Calculated properties

1. Gd12Al20O47S in P1: HSE06 calculated minimum vertical gap between the valence and conduction bands 4.80 eV, calculated band gap in the presence of spin-orbit coupling 4.79 eV
2. Tb₂Co₂Al (001) surface in Immm: r2SCAN molecular N₂ adsorption energy (DFT, r2SCAN) -1.28 eV
3. Ba₂Zr₆BCl₁₇ in I4/m: r2SCAN+rVV10 enthalpy of formation -2.3 eV/atom
4. Ca₃Pd₂Bi₃ (001) surface in Cmcm: r2SCAN+rVV10 electron work function 4.5 eV
5. NiGaCrO₄ in P4₁22, ion: Cu, by: interstitial, directions: 1: a search for hops corrected in HSE06 (with a learned potential, which alone relaxed some or all structures) (remark: here with no correction for the supercell's size) HSE06-calculated migration energy Em of Cu_i along the easiest route 0.243 eV
6. BaZrTeO₆ in P3̄1c: r2SCAN+rVV10 elongation of the Wulff polyhedron 1, ECS flatness 1.36, fractional area of the dominant set of symmetry-equivalent faces on the Wulff polyhedron 70 %, area-weighted mean surface energy from the Wulff construction 0.94 J m⁻², E_f of a 5 nm nanoparticle -2.458 eV/atom, Wadell sphericity of the Wulff polyhedron 0.916
7. hexagonal ScRuSi: r2SCAN+rVV10 net spin moment 0.0 Bohr magnetons per atom
8. VMo3B4 in Amm2: r2SCAN V/N 10 A^3/atom
9. higher manganese silicide Mn₄Si₇, Be at an interstitial site: r2SCAN (remark: may include the filling of a band) binding energy Eb of one inserted Be atom -1.86 eV
10. Ti8Si in C2/m: r2SCAN shear modulus of elasticity 36 GPa, Young's modulus (Y) 97 GPa
11. CsCl-type RhGa: r2SCAN V/N 14 A^3/atom; vs experimental value: volume = 13.55 Å³/atom (diffraction)
12. ordered CdTe₀.₂₅S₀.₇₅ in P4̄3m: r2SCAN+rVV10 enthalpy of formation -0.7 eV/atom
13. LiAg2Al in Fm-3m: r2SCAN+rVV10, from the Fermi surface mean plasma energy ħω_p 8.62 eV
14. vacancy-ordered double perovskite K₂TiCl₆ in Fm3̄m: HSE06 calculated minimum vertical gap between the valence and conduction bands 3.41 eV
15. Zr4Ni2N in Fd-3m: PBEsol shear modulus of elasticity 69 GPa, Young's modulus (Y) 182 GPa
16. ScIn3S6 in R3: DD-RSH-CAM with spin-orbit coupling calculated band-gap energy 2.5 eV
17. Na₆PdSi₂ (101̄1) surface in R3̄m: r2SCAN electron work function 2.5 eV
18. YGa₃S₆ in R3̄: r2SCAN theoretical density 3.90 g/cc, ΔE vs. competing phases 141 meV atom⁻¹, cohesive energy Ec 4.11 eV/atom
19. tetragonal AgInSe₂ (110) surface: r2SCAN surface energy 0.3 J m⁻²
20. YAlC in Cmcm, neutral Al vacancy, Al-rich conditions: r2SCAN formation energy 1.9 eV
21. AgCd2AlS4 in I-42m, (101) surface: r2SCAN (remark: may be polar) surface energy 0.7 J m⁻²
22. CdSb₂O₆ (0001) surface in P3̄1m: r2SCAN ionization potential (IP) 7.3 eV
23. B1 CdO: HSE06 calculated minimum vertical gap between the valence and conduction bands 2.27 eV, calculated band gap in the presence of spin-orbit coupling 0.88 eV; vs experimental value: smallest direct gap = 2.3 eV (approximate), optical gap = 2.3 eV (undoped)
24. CoNi₃Si₈ in Pm3̄m, spin-restricted: r2SCAN enthalpy of formation -0.4 eV/atom
25. Mg₄Sb₂Te in I4̄2d: r2SCAN+rVV10 net spin moment 0.0 Bohr magnetons per atom
26. Y₃CoO₆ in Cmc2₁: HSE06 calculated minimum vertical gap between the valence and conduction bands 3.33 eV
27. BiScSe3 in Pnma: the study of doping limits (r2SCAN+rVV10, against HSE06's band edges) p-type doping limit relative to the valence band maximum -0.06 eV, n-type doping limit below the conduction band minimum 0.08 eV, larger of the n-type and p-type doping limits 0.08 eV
28. Mn3Ni7Ge2 in I4/mmm: r2SCAN shear modulus of elasticity 75 GPa, Young's modulus (Y) 198 GPa
29. NiGa3(NO2)4(NO3)16 in P1: r2SCAN+rVV10 (remark: the magnetic order is undecided) net spin moment 0.0 Bohr magnetons per atom
30. SrAl₂SiO₃N₂ in P2₁2₁2₁: HSE06 calculated band-gap energy 5.3 eV
31. CaPbTeO₆ in P312: r2SCAN+rVV10 theoretical density 6.28 g/cc, ΔE vs. competing phases 7 meV atom⁻¹, cohesive energy Ec 4.46 eV/atom
32. La₃CdAlS₇ in P6₃: HSE06 enthalpy of formation -1.9 eV/atom